Within MS-B86bl, HfNbS3Te in P3m1 is found to have a calculated band gap of 0.00 eV. Within PBEsol+DMFT, FeCoZn in P63/mmc is found to have a largest screened d-shell local moment in the paramagnetic phase of 2.273 μB and a largest instantaneous d-electron local moment of 2.557 μB. Ga2B3N5 in #8 (biaxial ε∥ = -1.5%, (010) plane) was studied in DFT-r2SCAN, where its electron band mass equals 0.43 m0. Within LAK, ordered Sn0.5Ge0.5AuP2 in #121 (remark: doubtful: it includes the strain energy of another functional's geometry) is found to have a ΔEf of 0.02 eV/atom. Within DFT (LDA), ordered Ba0.5Sr0.5Tl2Te2 in #10 is found to have an electron band mass of 0.38 m0. Within HSE06+D3, WSSe in #156 (biaxial ε∥ = +1.5%, (0001) plane) is found to have a unit cell dimension a of 3.252 Å, a c of 19.20 Å, a D_calc of 8.353 g/cm^3, a mean nearest-neighbour distance of 2.457 Å, a shortest S–neighbor distance in the first coordination shell of 2.409 Å and a longest center-to-vertex distance in the S coordination polyhedron of 2.416 Å. Tl2LiMnH6 in P-3m1 (on the lattice of Cs2LiMnH6) was studied in r²SCAN+rVV10, where its net magnetic moment μ equals 0.21 μB/atom. Within DFT-HSE06, ZrFeH in #51 (remark: doubtful: it includes the strain energy of another functional's geometry) is found to have a ΔEf of -0.15 eV/atom. ordered MnIn0.2Al0.8 in #123 was studied in DFT-PBEsol, where its atomic volume equals 13.4 Å³ per atom. Within DFT (LDA), FeCu2Co2Pt4 in #8 is found to have a net magnetic moment μ of 0.86 μB/atom. Within rVV10, C14H14N4Se6 in P-1 is found to have a N(E) within ~0.4 eV of EF of 0.144 states/eV per atom. Within HISS, V4ZnAlC2 in P-6m2 is found to have an atomic volume of 11.5 Å³ per atom. cubic perovskite BaNbO3 in #221 (under 12 GPa pressure) was studied in PBEsol+DMFT, where its largest screened d-shell local moment in the paramagnetic phase equals 0.140 μB, its largest instantaneous d-electron local moment equals 1.479 μB and its mass enhancement m*/m equals 1.200. Li3MoO3H3 in #146 was studied in DFT-PBEsol (remark: doubtful), where its electron band mass equals 3.54 m0. Within DFT-r2SCAN, K2CdSi in #63 (remark: doubtful: the gap is so narrow that the bands may be inverted) is found to have a harmonic average of the effective mass of holes over crystal directions of 0.805 m0. CdAlNO in #26 (at the lattice parameters of ZnAlNO) was studied in TASK, where its electron band mass equals 0.30 m0. Within rVV10, C6H8B2Te4 in #2 is found to have a compression modulus of 11 GPa. In the lab, unstrained AgBi3S5 (C2/m) shows a band gap of 0.6 eV (polycrystal, 295 K, diffuse reflectance absorption edge). Within r²SCANh, pavonite (AgBi3S5) (biaxial ε∥ = +3%, (100) plane) is found to have a calculated band gap of 1.08 eV. Within PBEsol+SOC, uranium diantimonide in #62 is found to have a net magnetic moment μ of 0.57 μB/atom. Within rev-vdW-DF2, HfPtS4 in #164 is found to have an atomic volume of 20.2 Å³ per atom. Within DFT-PBEsol, calcium selenite in #14 is found to have an atomic volume of 14.0 Å³ per atom. Within MACE-MPA-0 (machine-learned potential), Co6Mn5Fe in #12 (remark: without LO-TO splitting) is found to have a top zone-centre optical mode of 204 cm^-1. Within TASK, In2CS in #122 (+4.5% axial strain in the [110] direction) is found to have an energy at which optical absorption first reaches 10 per micrometre of 2.972 eV, a R at 589 nm of 22.60 %, an optical constant n at 589 nm of 2.793, a k at 589 nm of 0.214, an optical constant n at 193 nm of 2.190 and a k at 193 nm of 2.025. SmIr3B in #221 was studied in DFT-PBEsol, where its compression modulus equals 228 GPa.